DFT results

Task: estimate the rVV10 result for CdSnO2 (space group P4/nmm) (at 2 GPa).
Answer: computed band gap Eg 1.09 eV

Q: What does MACE-MPA-0 (machine-learned potential) give for rhombohedral Li8HfO6 (space group R-3, No. 148) (+2% uniaxial deformation along [0001])?
A: The strain energy is 1.779 meV/atom and the tension-positive uniaxial stress is 3.100 GPa.

Task: estimate the DFT-PBEsol result for orthorhombic WRe (space group Cmmm, No. 65).
Answer: electronic density of states near the Fermi level (within about 0.2 eV) 0.831 states/eV per atom and average vF 6.966 10⁵ m/s

Task: estimate the MEAM (force field) result for L10 iron platinum (+1.6% equibiaxial strain in (001), other strain components zero).
Answer: softest optical mode frequency at q = 0 (negative if unstable) 164.3 1/cm

Task: estimate the DFT-PBE result for tetragonal HfTaO4 (space group P-4m2, No. 115) (remark: doubtful: it includes the strain energy of another functional's geometry).
Answer: ΔEf -2.94 eV per atom

Experimentally, CuCl (F-43m) has a band gap of 3.4 eV.
Task: estimate the HSEsol result for wurtzite copper(I) chloride (space group P63mc, No. 186).
Answer: computed band gap Eg 2.26 eV

Q: What does DFT-PBEsol give for orthorhombic Zr3N2O3 (space group Cmc21, No. 36)?
A: The unit-cell parameter a is 3.952 Å, the lattice constant b is 10.69 Å, the length of lattice vector c is 10.72 Å, the theoretical density is 5.128 g/cm^3, the nearest-neighbor distance averaged over all atoms is 2.071 Å and the shortest Zr–neighbor distance in the first coordination shell is 2.044 Å.

Task: estimate the mBJ result for tetragonal YPb2NbO6 (space group P4/mmm, No. 123) (remark: doubtful).
Answer: electron band mass 0.61 m_e

Q: What does PET-OMat-S (machine-learned potential) give for tetragonal silicon diselenide (space group I-42d, No. 122)?
A: The elastic constant C44 is 20.03 GPa, the ν_VRH is 0.220, the isotropic aggregate VP is 3.092 km/s, the transverse wave speed cT in a polycrystalline solid is 1.852 km/s and the Debye temperature from elastic wave velocities is 201.4 K.

Q: What does DFT-PBEsol give for tetragonal In3AsSb2 (space group I-4m2, No. 119) ((100) in-plane biaxial strain of -0.75%)?
A: The strain energy is 0.968 meV/atom and the half-trace of the in-plane stress tensor (compression negative) is -0.650 GPa.

Q: What does DFT-PBE give for trigonal PdAu6CoIn2 (space group P3m1, No. 156) (remark: not the ground state)?
A: The ΔEf is 0.04 eV per atom.

Task: estimate the HSE06@PBE result for tetragonal ZnSnO2 (space group P4/nmm, No. 129).
Answer: computed band gap Eg 1.84 eV

When unstrained CdS (F-43m) is measured, the volume is 24.81 Å³/atom (diffraction).
Task: estimate the DFT-r2SCAN result for trigonal cadmium sulphide (space group P3m1, No. 156) ((0001) in-plane biaxial strain of +3%).
Answer: cell volume per atom 26.3 A^3/atom

Q: What does DFT-PBEsol give for high tridymite (silica) (uniaxial strain ∥ [0001]: +1.6%, transverse dimensions constant)?
A: The strain energy is 3.200 meV/atom and the tension-positive uniaxial stress is 4.026 GPa.

Task: estimate the PET-OMat-S (machine-learned potential) result for monoclinic In5GaSb6 (space group C2/m, No. 12) (remark: without LO-TO splitting).
Answer: highest optical phonon frequency at Γ 137 1/cm

In experiments on unstrained SiC (4-layer polytype, P63mc), the electronic permittivity is 6.56 (in the basal plane, long-wavelength limit of Cauchy fit to measured indices).
Task: estimate the DFT-PBEsol result for 4H-silicon carbide (+1% equibiaxial strain in (0001), other strain components zero).
Answer: softest optical mode frequency at q = 0 (negative if unstable) 188.8 1/cm and average electronic part of the relative permittivity 7.259

Q: What does DFT-r2SCAN give for NbWCSi (space group Pmm2)?
A: The cell volume per atom is 13.7 A^3/atom.

Q: What does DFT-PBEsol give for CsLuSn2O6 (space group I-42m)?
A: The computed band gap Eg is 0.83 eV.

Task: estimate the DFT-PBE result for L12 TiZn3 (space group Pm-3m).
Answer: elastic constant C44 75.05 GPa, ν_VRH 0.307, isotropic aggregate VP 4.867 km/s, transverse wave speed cT in a polycrystalline solid 2.570 km/s and Debye temperature from elastic wave velocities 345.9 K

Q: What does DFT-PBE give for tetragonal K3Cd2Cl7 (space group I4/mmm, No. 139) ((100) in-plane biaxial strain of -2.25%)?
A: The electron band mass is 0.44 m_e.

Q: What does DFT-PBEsol give for monoclinic In7P6As (space group Cm, No. 8)?
A: The bulk modulus K is 65 GPa.

Task: estimate the DFT-PBEsol result for rhombohedral NbZr3O8 (space group R-3m, No. 166).
Answer: unit-cell parameter a 3.564 Å, length of lattice vector c 34.86 Å, theoretical density 6.423 g/cm^3, nearest-neighbor distance averaged over all atoms 2.167 Å, shortest Zr–neighbor distance in the first coordination shell 2.187 Å and longest Zr–neighbour distance in the first coordination sphere 2.213 Å

Task: estimate the DFT (LDA) result for trigonal ordered NbW0.5Mo0.5S4 (space group P3m1, No. 156) ((0001) in-plane biaxial strain of +3%) (remark: doubtful).
Answer: electronic density of states near the Fermi level (within about 0.4 eV) 0.372 states/eV per atom

In the lab, unstrained Te (P3121) shows a volume of 33.99 Å³/atom (diffraction).
Q: What does revPBE give for trigonal Te (space group P3221) (-0.8% uniaxial strain along [1-100])?
A: The cell volume per atom is 36.5 A^3/atom.